Ca2AsI in P3m1, trigonal (+2.25% shear strain between [0001] and [1-100]) was studied in PET-MAD-S 1.6 (machine-learned potential), where its energy relative to the unstrained cell equals -0.314 meV/atom and its shear stress equals -0.109 GPa.

Within AM05, W2O5 in C2/c, monoclinic (-2% biaxial strain in the (001) plane) is found to have a volume of 11.5 Å³/atom.

Ba2Ir2Al7Tl in P2/m, monoclinic was studied in DFT (PBEsol), where its volume equals 21.7 Å³/atom.

Within PET-OMat-S (machine-learned potential), MoPt3Si5 in P3m1 is found to have a bulk modulus of 151 GPa.

Within DFT (r2SCAN), Cd4ZnHgSe5Te in Cm, monoclinic (+1.5% uniaxial strain along [001]) is found to have a calculated band gap of 0.47 eV.

Within vdW-DF-C09, BaIr2Ga5 in Immm, orthorhombic (+3% shear strain between [001] and [100]) is found to have a calculated band gap of 0.00 eV.

Within MS2, SrCa4MgO6 in C2/m, monoclinic is found to have a median energy of the optical transitions of 9.282 eV.

Within DFT (LDA), HoSCl in Pmmn, orthorhombic (at 8 GPa) is found to have a largest spin moment on one atom of 3.955 μB.

Sc3SbIn2F14 in Imm2 (at 15 GPa) was studied in DFT (r2SCAN), where its longest distance from F to its first shell of neighbours equals 2.496 Å and its change in volume equals -13.50 %.

C12H14Cl2N2O8 in P-1, triclinic (at 1.5 GPa) was studied in HSE06+D3, where its lattice constant a equals 5.983 Å, its lattice constant b equals 6.402 Å, its lattice constant c equals 9.550 Å, its density equals 1.806 g/cm³, its mean distance to the nearest neighbour equals 1.186 Å and its shortest distance from H to its first shell of neighbours equals 1.077 Å. Experiment gives C12H14Cl2N2O8 (P-1) a = 6.069, b = 6.726, c = 9.8 Å (single crystal, 120 K, single-crystal X-ray diffraction, on the paper's own axes).

HfZrVS6 in Cm (spins alternating (110) planes) was studied in DFT (LDA), where its density of states within about 0.4 eV of the Fermi level equals 0.501 states/eV per atom and its largest spin moment on one atom equals 0.771 μB.

Within DFT (PBEsol), Ta4AlSn in I422, tetragonal is found to have a volume of 18.0 Å³/atom.

TiMn2Se6 in P-3m1, trigonal (at 4 GPa) was studied in r2SCAN+rVV10, where its lattice constant a equals 3.508 Å, its lattice constant c equals 16.56 Å, its density equals 5.942 g/cm³, its mean distance to the nearest neighbour equals 2.481 Å, its shortest distance from Ti to its first shell of neighbours equals 2.532 Å and its longest distance from Ti to its first shell of neighbours equals 2.532 Å.

Within DFT (PBEsol), Ni4B in R-3m, rhombohedral is found to have a formation energy of -0.02 eV/atom.

Al3Se2 in R-3m, rhombohedral was studied in MACE-MPA-0 (machine-learned potential), where its bulk modulus equals 47 GPa.

Zr4NbN4 in I4/m, tetragonal was studied in DFT (PBEsol), where its formation energy equals -1.69 eV/atom.

Ta2Ru5Co in P4/mmm, tetragonal was studied in PET-OMat-S (machine-learned potential), where its bulk modulus equals 262 GPa.

Within B1WC, SiSn in P3m1, trigonal is found to have a calculated band gap of 1.11 eV.

Within DFT (r2SCAN), Pb2MgNSb in P4/mmm is found to have a density of states within about 0.2 eV of the Fermi level of 0.310 states/eV per atom.

SrCu2GeS4 in P3221, trigonal was studied in DFT (PBEsol), where its volume equals 20.2 Å³/atom. Measurements on SrCu2GeS4 (P32) find a volume of 20.81 Å³/atom (diffraction).

Within hybrid DFT (HSE06), LiMgPdPb in F-43m, cubic is found to have a lowest optical phonon at the zone centre (negative if imaginary) of 105.9 cm⁻¹.

Within EAM (force field), Cu7Pd2 in P-31m is found to have a bulk modulus of 128 GPa.

InAl3N3Sb in P3m1, trigonal was studied in r2SCAN+rVV10, where its volume equals 14.9 Å³/atom.

W3NbSe8 in P-6m2, hexagonal was studied in DFT (LDA) (remark: doubtful: it includes the strain energy of another functional's geometry), where its formation energy equals -0.66 eV/atom.

Within DFT (r2SCAN), Cu3PO4 in P-43m is found to have a lattice constant a of 4.471 Å, a density of 5.306 g/cm³ and a mean distance to the nearest neighbour of 1.752 Å.

Within DFT (PBEsol), V5MnNi4 in P4/mmm, tetragonal is found to have a formation energy of -0.15 eV/atom.

Within DFT (PBEsol), NiAsO2 in P1, triclinic (no spin) is found to have a calculated band gap of 0.00 eV.

Within hybrid DFT (HSE06), Co2PdSe4 in P1, triclinic (P1 order) (remark: doubtful: it includes the strain energy of another functional's geometry) is found to have a formation energy of -0.30 eV/atom.

Within DFT (r2SCAN), AgAuBi8 in C222, orthorhombic is found to have a calculated band gap of 0.00 eV.

Within DFT (PBEsol), BaSrCuAsO in Pm, monoclinic (Pm order with 57% unlike pairs) (remark: doubtful: a label or description may not fit the structure that was computed) is found to have a calculated band gap of 0.45 eV.

LiCd2AlSe4 in I-4, tetragonal was studied in sX-LDA, where its calculated smallest direct gap equals 2.471 eV and its hole mass (harmonic mean over directions) equals 0.462 m_e.

Within DFT (r2SCAN), B-Ta2O5 (+1.5% uniaxial strain along [100]) is found to have a calculated band gap of 3.48 eV. When unstrained Ta2O5 (phase not stated) is measured, the band gap is 4.0 eV (approximate).